Simulation summary

Q: What does AM05 give for Sr$_{2}$BO$_{3}$Br in P321, no. 150?
A: The electron effective mass is 0.52 electron masses.

Q: What does SevenNet-0 (machine-learned potential) give for MnIr$_{2}$ in Cmcm, no. 63 (remark: not the ground state)?
A: The bulk modulus is 259 GPa.

Q: What does DFT-HSE06 give for Co$_{4}$Ni$_{4}$N in I4/mmm, no. 139 (+1.2% [001] uniaxial strain)?
A: The density of states within about 0.2 eV of the Fermi level is 0.351 states/eV per atom, the spin polarisation near the Fermi level is -41.98 % and the largest spin moment on one atom is 2.137 μB.

Task: estimate the r²SCAN+D3(BJ) result for CsMg$_{3}$CdSb$_{3}$ in Pmm2, no. 25.
Answer: formation energy -0.54 eV per atom

Q: What does DFT-PBEsol give for Ni$_{2}$SiSe$_{4}$ in Fd$\bar{3}$m, no. 227?
A: The formation energy is -0.26 eV per atom.

Q: What does DFT-HSE06 give for CrRu$_{3}$ in Pmmn, no. 59?
A: The volume is 12.8 Å³ per atom.

Q: What does DFT (LDA) give for MgSiCo2 in Fm-3m?
A: The volume is 10.9 Å³ per atom.

Task: estimate the LMBJ result for CsBaTeF in P4/nmm, no. 129.
Answer: electron effective mass 0.79 electron masses

Q: What does CHGNet 0.3.0 (machine-learned potential) give for Cd$_{3}$SnTe$_{4}$ in Pm$\bar{3}$m, no. 221 ([110]–[001] shear strain: +1.5%)?
A: The energy relative to the unstrained cell is 0.146 meV/atom and the shear stress is 0.097 GPa.

Q: What does rev-vdW-DF2 give for PbMgSe$_{2}$ in Amm2, no. 38?
A: The formation energy is -0.73 eV per atom.

Task: estimate the DFT-r2SCAN result for Y$_{2}$NBi in P4/nmm, no. 129 ([100]–[001] shear strain: +2.25%).
Answer: mean distance to the nearest neighbour 2.497 Å, shortest distance from N to its first shell of neighbours 2.210 Å and longest distance from N to its first shell of neighbours 2.393 Å

Q: What does DFT-PBEsol give for Al$_{7}$PAs$_{6}$ in R3m, no. 160 (-1% (0001) biaxial strain)?
A: The hole mass (harmonic mean over directions) is 0.276 m_e, the energy relative to the unstrained cell is 2.376 meV/atom and the mean in-plane stress, positive in tension is -1.667 GPa.

Q: What does DFT-r2SCAN give for HfNb6C2N5 in Imm2?
A: The density of states within about 0.4 eV of the Fermi level is 0.402 states/eV per atom.

Q: What does SevenNet-l3i5 (machine-learned potential) give for Cu$_{2}$Al$_{5}$ in R$\bar{3}$m, no. 166 (-0.8% (0001) biaxial strain)?
A: The volume is 14.6 Å³ per atom.

Task: estimate the HISS+SOC result for Bi2Te3-type diindium tritelluride.
Answer: calculated band gap 0.00 eV
Measurements on In2Te3 (F-43m) find a band gap of 1.04 eV (298 K, indirect).

Q: What does HISS+SOC give for niobium gallium carbide MAX phase (+1% [0001] uniaxial strain)?
A: The density of states within about 0.2 eV of the Fermi level is 0.324 states/eV per atom, the energy relative to the unstrained cell is 0.975 meV/atom and the uniaxial stress, positive in tension is 2.446 GPa.

Q: What does DFT-r2SCAN give for LiCoN in Pmn21?
A: The density of states within about 0.2 eV of the Fermi level is 0.459 states/eV per atom.

Q: What does GW (G0W0@r²SCAN) give for BaCaGeS4 in No. 11 (uniaxial strain ε = -2% along [100])?
A: The calculated smallest direct gap is 4.442 eV.

Task: estimate the PET-MAD-S 1.6 (machine-learned potential) result for LaRuGe in P4/nmm, no. 129.
Answer: volume 22.1 Å³ per atom

Task: estimate the PBEsol+D3(BJ) result for elemental iodine (I) in I4/mmm, no. 139.
Answer: volume 34.3 Å³ per atom
Experiment gives I (Cmce) a volume of 42.63 Å³/atom (diffraction).

Q: What does r²SCAN+D3(BJ)-ATM give for CdSbSe2Cl in C2/m?
A: The formation energy is -0.70 eV per atom.

Q: What does rigid-ion Morse (force field) give for TiSi3O8 in Cmmm?
A: The volume is 8.9 Å³ per atom.

Q: What does DFT (LDA) give for SnClF$_{3}$ in Cmcm, no. 63 (under an applied pressure of 3 GPa)?
A: The electron effective mass is 0.40 electron masses.

Q: What does DFT-HSE06 give for SrScAgTe$_{3}$ in Cmcm, no. 63 (remark: doubtful: it includes the strain energy of another functional's geometry)?
A: The energy relative to the P21/m structure is 32.82 meV/atom.

Task: estimate the DFT-PBEsol result for KAlSe$_{2}$ in C2/c, no. 15.
Answer: formation energy -1.10 eV per atom

Q: What does optB88-vdW+U give for SrBiFeNbO6 in R3?
A: The largest spin moment on one atom is 3.728 μB.

Task: estimate the DFT-PBEsol result for Nb$_{5}$WCo$_{4}$ in P4/mmm, no. 123 (+1.5% [001] uniaxial strain).
Answer: density of states within about 0.2 eV of the Fermi level 1.179 states/eV per atom, energy relative to the unstrained cell 2.680 meV/atom and uniaxial stress, positive in tension 3.627 GPa

Task: estimate the r²SCAN+rVV10 result for Co$_{3}$AgAu$_{2}$Sb$_{6}$ in R$\bar{3}$, no. 148.
Answer: density of states within about 0.4 eV of the Fermi level 0.604 states/eV per atom

Task: estimate the DFT-r2SCAN result for Sc$_{2}$TiLaO$_{6}$ in R3, no. 146.
Answer: volume 12.6 Å³ per atom

Task: estimate the AM05 result for FePd$_{2}$Ni$_{5}$ in I4/mmm, no. 139 (under an applied pressure of 3 GPa).
Answer: density of states within about 0.2 eV of the Fermi level 0.924 states/eV per atom, spin polarisation near the Fermi level -58.34 % and largest spin moment on one atom 2.819 μB

Q: What does PBEsol+SOC give for U$_{2}$Co$_{3}$Si in P6$_{3}$/mmc, no. 194?
A: The magnetic moment is 0.04 μB per atom.

Task: estimate the WC result for ordered LuSe$_{0.8}$S$_{0.2}$ in I4/mmm, no. 139.
Answer: calculated band gap 0.00 eV